Simulation summary

We ran rVV10 on a 2D slab of monoclinic Ta2CrSe6 (C2/m) (1 layer thick) and found that its enthalpy of formation is -0.5 eV/atom.
We ran PBEsol on the (110) surface plane of cubic HfFe2Ge (Fm-3m) (t_film = 12.5 Å) (remark: doubtful) and found that its work function Φ is 4.3 eV.
We ran PBEsol on Mo4Pd5Pt3 (C2) and found that its volume is 15 Å3/atom.
We ran PBEsol on CaCuIn2 (Cmcm) and found that its DOS near EF (about ±0.4 eV) is 0.336 states/eV per atom.
We ran LDA on a neutral Te interstitial in La2PTe (R3m) (28-atom cell) and found that its DOS near EF (about ±0.4 eV) is 0.449 states/eV per atom.
When a 2D slab of rhombohedral LaH2I (R-3m) (1 layer thick) is calculated with MGGAC, the ionization potential is 6.8 eV.
We ran LDA on a film with its surfaces parallel to the (10-10) planes of Sr2Pt3Zn6 (~13 Å thick, indexed on the ordered crystal's axes) and found that its computed electronic band gap is 0.0 eV.
We ran HSE06 on the (11-20) surface plane of trigonal PdAuSnSb (P3m1) (t_film = 8.4 Å) and found that its computed electronic band gap is 0.0 eV.
We ran PBEsol on tetragonal MnPd14Au (P4/mmm) and found that its lattice parameter a is 5.491 Å and its c is 7.781 Å.
When In substituting for Ge in Ni2GeO4 (I41/amd) (1 in 4) is calculated with SOGGA, the computed E_LUMO − E_HOMO is 0.000 eV.
We ran AM05 on a neutral Si-on-W antisite in tetragonal ZrWCoSi2 (I-4m2) (25-site supercell) and found that its DOS near EF (about ±0.4 eV) is 0.811 states/eV per atom, its spin polarization around the Fermi energy is -9.13 %, its total spin magnetic moment of the cell is 3.159 Bohr magnetons and its maximum local spin moment is 1.454 Bohr magnetons.
We ran HISS+SOC on the (010) surface plane of orthorhombic SrGaP (Pnma) (t_film = 9.1 Å) (remark: doubtful: it includes the strain energy of another functional's geometry) and found that its surface formation energy is 0.9 J m⁻².
We ran HSE06 on monoclinic SnGe4 (Cm) and found that its DOS near EF (about ±0.4 eV) is 0.017 states/eV per atom.
We ran PBEsol on Bi substituting for Sn (site 2 of 5) in Sn5Ge8Si (Cm) (1 in 15) and found that its DOS near EF (about ±0.4 eV) is 0.161 states/eV per atom.
As measured, Li2S (Fm-3m) has a volume of 15.62 Å³/atom (diffraction). We ran PET-OMat-S (machine-learned potential) on hexagonal lithium sulfide (P63/mmc) and found that its volume is 16 Å3/atom.
When orthorhombic HfAu (Pmma) is calculated with MACE-MPA-0 (machine-learned potential), the volume is 19 Å3/atom.
We ran HSE06 on a Zn atom occupying an Al lattice site in rhombohedral TaIrCoAl (R3m) (1 out of 8) (remark: doubtful: the moment doesn't fit the electron count, so bands are partly filled on this k-mesh) and found that its computed largest energy gap near the Fermi level is 0.772 eV, its computed E_LUMO − E_HOMO is 0.000 eV, its total spin magnetic moment of the cell is 0.752 Bohr magnetons and its maximum local spin moment is 1.856 Bohr magnetons.
When a Pt atom occupying an Ir lattice site (site 2 of 2) in tetragonal Zr2CrIr2CuAl2 (P-4m2) (1 out of 8) is calculated with r2SCAN, the lattice parameter a is 4.421 Å, the c is 6.444 Å, the average nearest-neighbor distance at the 8-coordinate dopant site is 2.722 Å and the per-atom volume change ΔV/V0 is 0.025 %.
When Ga substituting for Se in YSeO3F (P21/c) (1 in 4) is calculated with r2SCAN, the lattice parameter a is 6.742 Å, the cell parameter along the b axis is 6.790 Å, the c is 7.163 Å, the average nearest-neighbor distance at the 3-coordinate dopant site is 1.770 Å and the per-atom volume change ΔV/V0 is -0.171 %.
When a neutral B-on-S antisite (site 2 of 4) in monoclinic CaB2S4 (Cc) (42-site supercell) is calculated with r2SCAN (remark: doubtful: the result may have an error that comes from the set-up or the analysis), the maximum local spin moment is 0.233 Bohr magnetons.
We ran PBEsol on a Cd atom occupying a Li lattice site in monoclinic lithium cuprate (C2/m) (1 out of 12) and found that its DOS near EF (about ±0.4 eV) is 0.210 states/eV per atom, its spin polarization around the Fermi energy is -56.39 %, its total spin magnetic moment of the cell is 4.989 Bohr magnetons and its maximum local spin moment is 0.521 Bohr magnetons.
We ran HISS on the (110) surface of TiCoNiZn (F-43m) (6.1 Å film) and found that its computed electronic band gap is 0.0 eV.
We ran PBEsol on tetragonal LaZnSi (I-4m2) and found that its lowest optical-branch frequency at the BZ center (negative for an imaginary mode) is 100.9 cm⁻¹.
We ran PBEsol on the (010) surface plane of monoclinic W2Mo2Co (Cm) (t_film = 6.3 Å) and found that its surface formation energy is 3.3 J m⁻².